DFT results

| Formula | Symmetry | System | Method | Remark | Result | experiment |
|---|---|---|---|---|---|---|
| tetragonal SnCSi6 | P-42m, no. 111 | +0.75% uniaxial deformation along [001] | RPBE | - | volume 19.4 Å³ per atom | - |
| HfSiO4 | P-4m2 | - | GGA-PBEsol | - | mean electron mass 0.34 electron masses | - |
| cubic lead hafnium oxide | - | - | GGA-PBE | - | mean electronic relative permittivity 6.564; long-wavelength refractive index (mean over directions) 2.562; birefringence (extraordinary less ordinary index) 0.000 | - |
| In2TeSe | - | sheet | r²SCAN | - | hole mass (harmonic mean over directions) 0.248 m_e; mean in-plane Young's modulus of the sheet 48.72 N/m | - |
| orthorhombic KAg2Cl3 (potassium silver chloride) | Immm, no. 71 | - | GGA-PBE | - | mean electron mass 0.33 electron masses | - |
| tetragonal TaO2F (tantalum dioxide fluoride) | P42/mmc, no. 131 | under 4.5 GPa pressure | GGA-PBE | doubtful | hole mass (harmonic mean over directions) 2.198 m_e | - |
| TiGe3O8 | Immm | on the lattice of TiSi3O8 | GGA-PBE | - | lowest optical phonon at the zone centre (negative if imaginary) -80.33 cm⁻¹; mean electronic relative permittivity 4.753 | - |
| hexagonal intermetallic BaAu2 | P6/mmm, no. 191 | - | LDA | doubtful | density of states within about 0.2 eV of the Fermi level 0.327 states/eV per atom | - |
| orthorhombic intermetallic Mn2AlGa2 | Cmmm, no. 65 | - | LDA | - | density of states within about 0.2 eV of the Fermi level 0.675 states/eV per atom; spin polarisation near the Fermi level -25.43 %; largest spin moment on one atom 2.390 μB | - |
| rhombohedral Zn2SnSiO6 | R3, no. 146 | - | r²SCAN | - | volume 10.1 Å³ per atom | - |
| rock-salt NaBr | Fm-3m | -1.2% biaxial strain in the (001) plane | HSE06@PBE | - | calculated smallest direct gap 5.360 eV | unstrained NaBr (NaCl structure, Fm-3m): band gap = 7.5 eV |
| trigonal BaCdAlSi2 (barium cadmium aluminum silicide) | P3m1, no. 156 | - | PW91 | doubtful: it includes the strain energy of another functional's geometry | energy of formation -0.19 eV per atom | - |
| orthorhombic ZrNbSiGe | Pmm2, no. 25 | - | LDA | - | density of states within about 0.2 eV of the Fermi level 0.487 states/eV per atom | - |
| β-tin Si | I41/amd | - | GGA-PBEsol | - | density 3.102 g/cm³; mean distance to the nearest neighbour 2.489 Å; lattice constant a 4.804 Å; lattice constant c 2.605 Å; mean distance from the Si site to its 6 nearest neighbours 2.528 Å | Si (α): density = 2.33 g/cm³ (298 K) |
| trigonal LaLuO3 (lanthanum lutetium oxide) | P3m1, no. 156 | under biaxial strain of +0.75% in the (0001) plane | GW (G₀W₀@PBE) | doubtful: the result may have an error that comes from the set-up or the analysis | calculated band gap 4.93 eV | LaLuO3 (Pnma): optical gap = 5.6 eV (at an unstated temperature, on a single crystal) |
| monoclinic Cu3In2AlO6 (copper indium aluminum oxide) | C2/m, no. 12 | under biaxial strain of +2% in the (001) plane | GGA-PBEsol | - | mean electron mass 0.49 electron masses | - |